{"compound": "ilmenite-type MnGeO3", "space_group": "R-3", "system": "+2.4% biaxial strain in the (0001) plane", "method": "DFT (PBEsol)", "theoretical Eg^dir [eV]": 0.853}
{"compound": "ZrGeSiO6", "space_group": "P2", "method": "HSE06@PBE", "theoretical energy band gap [eV]": 6.38}
{"compound": "LiCdH2", "space_group": "P4/mmm", "method": "r²SCAN+D3(BJ)", "V/N [Å³ per atom]": 11.5}
{"compound": "VSnS4", "system": "2D slab", "method": "BLYP", "magnetic moment per atom [μB per atom]": 0.12}
{"compound": "InAs", "space_group": "P63/mmc", "measured": "InAs (F-43m): longitudinal speed of sound = 4.2 km/s, transverse speed of sound = 2.35 km/s, Debye temperature = 249 K (bulk value)", "method": "revPBE", "longitudinal sound speed in the polycrystalline material [km/s]": 3.514, "speed of sound (shear waves, polycrystal) [km/s]": 1.647, "Debye temperature from elastic constants [K]": 188.5}
{"compound": "HgZn2Sn3P6", "space_group": "P-4m2", "system": "+2% biaxial strain in the (110) plane", "method": "LAK", "theoretical energy band gap [eV]": 0.50}
{"compound": "ZrMoN2", "space_group": "P4/mmm", "method": "DFT (PBEsol)", "density of electronic states g(E) within roughly 0.2 eV on either side of the Fermi level [states/eV per atom]": 0.662, "average vF [10⁵ m/s]": 4.866}
{"compound": "FeB2", "space_group": "P6/mmm", "system": "-2.4% uniaxial strain along [0001]", "method": "DFT (PBEsol)", "remark": "doubtful", "ΔE vs. the undeformed cell [meV per atom]": 2.418}
{"compound": "Sr2NI", "space_group": "R-3m", "method": "DFT (PBE)", "formation energy [eV per atom]": -1.14}
{"compound": "mullite-type Bi2Al4O9", "system": "+2% biaxial strain in the (001) plane, other dimensions held", "method": "DFT (PBEsol)", "remark": "doubtful", "ΔE vs. the undeformed cell [meV per atom]": 6.975}
{"compound": "PdF2", "space_group": "I41/amd", "measured": "PdF2 (P42/mnm): volume = 13.64 Å³/atom (diffraction)", "method": "DFT (PBE)", "V/N [Å³ per atom]": 15.7}
{"compound": "orthorhombic FeB4", "system": "at 2.5 GPa", "measured": "FeB4 (Pnnm) at ambient pressure: volume = 7.28 Å³/atom (diffraction)", "method": "DFT (r2SCAN)", "V/N [Å³ per atom]": 7.1}
{"compound": "ScIn2AlO6", "space_group": "Cm", "method": "MACE-MPA-0 (machine-learned potential)", "wavenumber of the lowest-lying optical phonon at the Brillouin zone centre (negative if imaginary) [cm^-1]": 65.46}
{"compound": "In3Li5O4", "space_group": "C2/m", "method": "DFT (PBE)", "density of electronic states g(E) within roughly 0.4 eV on either side of the Fermi level [states/eV per atom]": 0.192}
{"compound": "LuYSc2O6", "space_group": "P4/mmm", "method": "WC", "remark": "doubtful: it includes the strain energy of another functional's geometry", "formation energy [eV per atom]": -3.10}
{"compound": "ScInSi2O7", "space_group": "C2", "system": "+3% uniaxial strain along [010], other dimensions held", "method": "DFT (PBE)", "ΔE vs. the undeformed cell [meV per atom]": 6.840, "σ (uniaxial, tension positive) [GPa]": 6.289}
{"compound": "K3TaNb2O9", "space_group": "P4/mmm", "method": "DFT (PBEsol)", "formation energy [eV per atom]": -2.68}
{"compound": "PbSi3C4", "space_group": "Pmm2", "method": "PET-MAD-S 1.6 (machine-learned potential)", "remark": "without LO-TO splitting", "highest Γ-point phonon frequency [cm^-1]": 853}
{"compound": "RuTaCN", "space_group": "P63mc", "system": "on the lattice of RuMoCN", "method": "DFT (PBEsol)", "theoretical energy band gap [eV]": 0.00}
{"compound": "SnGe", "space_group": "I-4m2", "system": "+1% uniaxial strain along [110]", "method": "DFT (PBEsol)", "N(EF) [states/eV per atom]": 0.439, "average vF [10⁵ m/s]": 12.75, "ΔE vs. the undeformed cell [meV per atom]": 0.836, "σ (uniaxial, tension positive) [GPa]": 1.152}
{"compound": "Hf6AlBSb", "space_group": "P-6", "method": "DFT (PBE)", "calculated density [g/cm3]": 11.64, "mean nearest-neighbour distance [Å]": 2.730, "lattice parameter a [Å]": 7.536, "unit-cell parameter c [Å]": 3.570, "average distance from the Hf site to the atoms in its nearest-neighbour shell [Å]": 3.071}
{"compound": "Hf3W3C5", "space_group": "Cm", "system": "+1% biaxial strain in the (001) plane", "method": "DFT (r2SCAN)", "V/N [Å³ per atom]": 12.4}
{"compound": "Pd3Fe", "space_group": "Pm-3m", "system": "on the lattice of Ni3Fe", "method": "DFT (PBEsol)", "mean nearest-neighbour distance [Å]": 2.466, "average distance from the Pd site to its 12 nearest neighbors [Å]": 2.466}
{"compound": "MgCu2", "space_group": "I4/mmm", "measured": "MgCu2 (Fd-3m): volume = 14.42 Å³/atom (diffraction)", "method": "PET-OMat-S (machine-learned potential)", "V/N [Å³ per atom]": 14.1}
{"compound": "TiMo3S8", "space_group": "Imm2", "method": "DFT (LDA)", "density of electronic states g(E) within roughly 0.4 eV on either side of the Fermi level [states/eV per atom]": 0.308}
{"compound": "Hf3W3Si2C4", "space_group": "P3m1", "method": "SevenNet-l3i5 (machine-learned potential)", "V/N [Å³ per atom]": 13.4}
{"compound": "LaYSc2O6", "space_group": "P4/mmm", "method": "DFT (PBEsol)", "formation energy [eV per atom]": -3.31}
{"compound": "Sn3SiO8", "space_group": "C2", "system": "on the lattice of SiGe3O8", "method": "DFT (PBEsol)", "remark": "doubtful", "harmonic average of the effective mass of holes over crystal directions [m₀]": 2.768}
{"compound": "ZnS", "space_group": "P3m1", "system": "-3.6% biaxial strain in the (0001) plane", "measured": "unstrained ZnS (8-layer polytype, P63mc): volume = 19.71 Å³/atom (diffraction)", "method": "MACE-MPA-0 (machine-learned potential)", "V/N [Å³ per atom]": 19.2}
{"compound": "HfZrC2", "space_group": "R-3m", "system": "at 10 GPa", "method": "DFT (PBE)", "density of electronic states g(E) within roughly 0.2 eV on either side of the Fermi level [states/eV per atom]": 0.145}
{"compound": "In4NAs3", "space_group": "Pmm2", "system": "+1% biaxial strain in the (010) plane", "method": "DFT (PBE)", "theoretical energy band gap [eV]": 0.00}
{"compound": "In2GaAlO6", "space_group": "Cm", "method": "DFT (LDA)", "theoretical Eg^dir [eV]": 1.991}